Computed values

hcp Y
functional: r2SCAN meta-GGA
elastic constant C33: 83.9 GPa
elastic constant C44: 27.3 GPa
measured: C33 = 76.9 GPa (295 K, measured values compiled by Hearmon), C44 = 24.3 GPa (295 K, measured values compiled by Hearmon)

rock-salt YbTe
functional: SCAN
isotropic shear modulus: 29.8 GPa
isotropic Young's modulus: 72.1 GPa
isotropic Poisson's ratio: 0.209
elastic constant C11: 112 GPa
elastic constant C12: 6.1 GPa
elastic constant C13: 6.1 GPa

Yb₂Ni₁₂P₇ in #174
functional: PBE+U
longitudinal speed of sound: 5.28 km/s
transverse speed of sound: 2.70 km/s
Debye temperature: 384 K

LiGdF4 in I41/a
functional: HSE06 hybrid DFT
isotropic shear modulus: 33.2 GPa
isotropic Young's modulus: 87.6 GPa
isotropic Poisson's ratio: 0.320
elastic constant C11: 116 GPa
elastic constant C12: 53.8 GPa
elastic constant C13: 61.0 GPa

Ba₄Ga₄SnSe₁₂ in #114
functional: BEEF-vdW
volume: 30.9 Å³ per atom
measured: volume = 28.69 Å³/atom (153 K, diffraction)

In₂Te₃ in #44
functional: DFT (PBE)
volume: 38.2 Å³ per atom
measured: In2Te3 (F-43m): volume = 35.18 Å³/atom (diffraction)

wurtzite ZnO
functional: r2SCAN meta-GGA
lattice constant a: 3.238 Å
lattice constant c: 5.216 Å
measured: a = 3.25, c = 5.206 Å (wurtzite, powder, biosynthesised at pH 12, crystallite size about 15 nm, X-ray diffraction)

Mo in Im-3m
functional: AM05
longitudinal speed of sound: 6.61 km/s
transverse speed of sound: 3.52 km/s
Debye temperature: 470 K
measured: longitudinal speed of sound = 6.29 km/s (293 K), transverse speed of sound = 3350 m/s (298 K), Debye temperature = 460 K (calorimetric, natural isotopic composition)

NbF₅ in #12
functional: vdW-DF-cx
volume: 15.5 Å³ per atom
measured: volume = 14.72 Å³/atom (diffraction)

β-Ti₃Au
functional: r2SCANh
net magnetic moment: 0.03 μB per atom

LaNi₁₂B₆ in #36
functional: MS2
volume: 10.1 Å³ per atom
measured: volume = 10.37 Å³/atom (diffraction)

tetragonal Na₃PS₄ in #114
functional: r2SCAN+D4
remark: the highest polar mode's
TO phonon at Γ: 562 cm⁻¹